DFT results

| Formula | Symmetry | Case | Method | Remark | Result | expt. |
|---|---|---|---|---|---|---|
| TaOS | Cmmm, No. 65 | - | r2SCAN meta-GGA | - | volume per atom 15.4 Å^3/atom | - |
| Sr<sub>2</sub>HfSnO<sub>6</sub> | P4/mmm, No. 123 | P4mm before relaxation | MACE-MPA-0 (machine-learned potential) | - | formation energy from the elements -2.93 eV per atom | - |
| CsLiSO | P3m1, No. 156 | at the lattice parameters of RbLiSO | AM05 | doubtful | hole conductivity effective mass (directional harmonic mean) 4.361 m_0 | - |
| BaPSe<sub>3</sub> | P2<sub>1</sub>/c, No. 14 | - | MACE-MPA-0 (machine-learned potential) | - | volume per atom 30.6 Å^3/atom | volume 28.68 Å³/atom (diffraction) |
| AuLaCaSi3 | No. 38 | - | r2SCAN meta-GGA | - | formation energy from the elements -0.73 eV per atom | - |
| ZnSiO<sub>3</sub> (zinc metasilicate) | Imm2, No. 44 | under uniaxial strain of +1.2% in the [100] direction | DFT (PBEsol) | - | unit-cell edge length a 2.784 Å; lattice parameter b 10.83 Å; lattice parameter c 5.854 Å; density 5.322 g/cm3; average distance from each atom to its closest neighbor 1.834 Å; minimum first-shell distance around Zn 1.985 Å | unstrained ZnSiO3 (ilmenite, R-3): density 5.253 g/cm³ (X-ray density, powder X-ray diffraction) |
| hcp elemental silver | P6<sub>3</sub>/mmc, No. 194 | - | PBE+rVV10L | - | mean density of states in a window of roughly ±0.2 eV centred on E<sub>F</sub> 0.278 states/eV per atom; mean carrier speed at the Fermi energy 13.44 10⁵ m/s | - |
| alpha-tungsten disilicide | - | - | DFT (PBE) | - | density 9.692 g/cm3; average distance from each atom to its closest neighbor 2.616 Å; unit-cell edge length a 3.231 Å; lattice parameter c 7.877 Å; closest interatomic contact involving tungsten 2.631 Å | density 9.86 g/cm³, a = 3.21, c = 7.88 Å (tetragonal) |
| Bi2Te3 | - | sheet | HSE06@PBE | - | ionization potential 5.69 eV | - |
| VNi2 | I4/mmm | on the lattice of TaNi2 | DFT (PBE) | without LO-TO splitting | highest optical phonon frequency at Γ 218 1/cm | - |
| ordered Al<sub>0.75</sub>In<sub>0.25</sub>N | Pm-3m, No. 221 | - | r2SCAN meta-GGA | doubtful | hole conductivity effective mass (directional harmonic mean) 0.417 m_0 | - |
| VNb<sub>2</sub>TaO<sub>8</sub> | P2/m, No. 10 | biaxially strained by -1.5% in the (100) plane | DFT (PBE) | - | lattice parameter c 9.545 Å; density 6.536 g/cm3; average distance from each atom to its closest neighbor 1.972 Å | - |
| AgCu<sub>3</sub>Ni<sub>2</sub>Sn<sub>2</sub> | R3m, No. 160 | - | DFT (PBEsol) | - | unit-cell edge length a 4.295 Å; lattice parameter c 21.20 Å; density 9.609 g/cm3; average distance from each atom to its closest neighbor 2.568 Å | - |
| NiW | P4/mmm, No. 123 | sheared by +3.6% between the [100] and [001] axes | rSCAN | - | mean density of states in a window of roughly ±0.2 eV centred on E<sub>F</sub> 0.848 states/eV per atom; ΔE vs. the undeformed cell 8.461 meV/atom; shearing stress (τ) 5.729 GPa | - |
| beta-silver bismuth selenide | - | under uniaxial strain of -1.5% in the [0001] direction | HSE06@PBE | - | computed direct band gap 1.236 eV | - |
| Fe3PdN | Pm-3m | +2.4% biaxial strain in the (001) plane | LAK | - | net magnetization 1.80 μB per atom | - |
| TbCo2Ga3 | Cmcm | - | DFT (PBE) | - | unit-cell edge length a 9.241 Å; lattice parameter b 7.757 Å; lattice parameter c 5.337 Å | - |
| ordered Sc<sub>2</sub>Se<sub>1.5</sub>Te<sub>1.5</sub> | Cm, No. 8 | - | PBE+D3(BJ) | - | volume per atom 23.5 Å^3/atom | - |
| YH<sub>2</sub>F | P4/mmm, No. 123 | - | HSE06@PBE | - | computed VBM–CBM gap 3.76 eV | - |
| Sb<sub>2</sub>Se<sub>2</sub>Te | R-3m, No. 166 | biaxially strained by +2% in the (0001) plane | PBE+D3(BJ) | - | volume per atom 28.3 Å^3/atom | unstrained Sb2Se2Te (R3m): volume 28.79 Å³/atom (diffraction) |
| TaNbCo3Ga | P-6m2 | -0.8% uniaxial strain along [0001] | PET-OMat-S (machine-learned potential) | - | volume per atom 13.2 Å^3/atom | - |
| CaSiO<sub>3</sub> (calcium metasilicate) | Pm-3m, No. 221 | at the lattice parameters of PbSiO<sub>3</sub> | DFT (PBE) | - | G<sub>Hill</sub> 100.2 GPa; VRH Young's modulus 237.5 GPa; elastic stiffness c11 190.4 GPa; elastic stiffness c12 93.76 GPa; elastic stiffness c44 162.4 GPa | - |
| Nb<sub>2</sub>O<sub>5</sub> (niobia) | Pmmn, No. 59 | - | DFT (PBEsol) | - | elastic Debye temperature θ<sub>D</sub> 481.7 K | - |
| ordered ZnS<sub>0.5</sub>Se<sub>0.5</sub> | P3m1, No. 156 | - | PET-OMAD-S (machine-learned potential) | - | formation energy from the elements -0.74 eV per atom | - |